Calculated properties

When tetragonal BaFe₂As₂ (I4/mmm) is calculated with DFT-PBE (remark: doubtful), the lattice parameter a is 3.972 angstrom, the lattice parameter c is 12.65 angstrom, the ρ is 6.636 g/cc, the ⟨d_NN⟩ is 2.547 angstrom and the minimum nearest-neighbour distance is 2.329 angstrom. In the lab, it shows a = 3.963, c = 13.022 Å (powder XRD).
When a rutile VO₂(0 0 1) slab (film 5.7 angstroms in thickness) is calculated with DFT-PBE, the average DOS within approximately ±0.2 eV of the Fermi level is 0.484 states/eV per atom, the spin polarisation in the vicinity of the Fermi level is 99.96 % and the largest local magnetic moment (spin contribution) is 0.841 Bohr magnetons.
We ran HSE06@PBE on the (001) surface of rock-salt PbTe (Fm-3m) (9.6 Å film) and found that its theoretical bandgap energy is 1.12 eV. When bulk PbTe (rock-salt, Fm-3m) is measured, the band gap is 0.3 eV.
We ran DFT-PBE on substitutional Zn on the Ga site (ZnGa) (next to 4 As) in Ga₂AlNAs₂ (Imm2) (1 out of 10) (remark: doubtful: it includes the strain energy of another functional's geometry) and found that its energy of substitution is 0.70 eV.
We ran DFT (r2SCAN) on BaSrCaMoO₆ (F4̄3m) and found that its ΔE_mix vs. Fm3̄m Ba₂CaMoO₆ and Fm3̄m Sr₂CaMoO₆ is 3.165 meV/atom.
When a Co₂HfSi₂(1 0 0) slab (I4/mmm) (film 5.5 angstroms in thickness) is calculated with DFT-PBE (remark: doubtful: it includes the strain energy of another functional's geometry), the E_surf is 2.54 J/m^2.
When a ZrWC₂(112̄0) slab (P6̄m2) (film 6.1 angstroms in thickness) is calculated with MACE-MPA-0 (machine-learned potential), the E_surf is 2.47 J/m^2.
We ran r2SCAN+SOC on a PbBi(1 1 0) slab (P4/mmm) (film 12.5 angstroms in thickness) and found that its E_surf is 0.29 J/m^2.
When Mg₂CdO₃ (Immm) is calculated with DFT-PBEsol, the cell volume per atom is 10.7 A^3/atom.
We ran PBE+D3(BJ) on orthorhombic AgF₂ and found that its lattice parameter a is 5.247 angstrom, its unit cell dimension b is 5.666 angstrom, its lattice parameter c is 5.777 angstrom, its ρ is 5.642 g/cc, its ⟨d_NN⟩ is 2.107 angstrom and its average interlayer spacing is 2.889 angstrom. In experiments on AgF2 (Pbca), a = 5.568, b = 5.831, c = 5.101 Å (orthorhombic Pbca, single crystal, single-crystal X-ray diffraction, on the paper's own axes) and the density is 5.942 g/cm³ (293 K).
When substitutional C on the N site (CN) in ZrN (P6₃/mmc) (1 out of 18) is calculated with DFT-PBE, the lattice parameter a is 3.198 angstrom, the lattice parameter c is 5.504 angstrom, the mean distance between the dopant and its 6 nearest neighbours is 2.298 angstrom and the relative change in volume per atom is 0.435 %.
We ran DFT-PBE on CdZnW₂O₈ (P2) (remark: doubtful) and found that its reciprocal of the direction-averaged inverse hole effective mass is 1.080 mₑ.
When a Pb₅Se₄Te(112̄0) slab (R3̄m) (film 8.7 angstroms in thickness) is calculated with DFT (LDA), the ionisation energy is 4.98 eV.
We ran SevenNet-0 (machine-learned potential) on TiCoCuAl (P4mm) (remark: without LO-TO splitting) and found that its highest phonon wavenumber at q = 0 (without LO–TO splitting) is 291 cm⁻¹.
We ran DFT-PBE on a neutral Li interstitial defect (Liᵢ) in TiSiN₂O (Cc) (relative to the pure elements, supercell of 30 atoms) and found that its energy of formation is -0.77 eV.
We ran DFT-PBEsol on a (110)-oriented film of TaAl (~12 Å slab cut parallel to {100} of the cubic parent structure, with Co occupying the outermost Al sites) and found that its average DOS within approximately ±0.2 eV of the Fermi level is 1.059 states/eV per atom.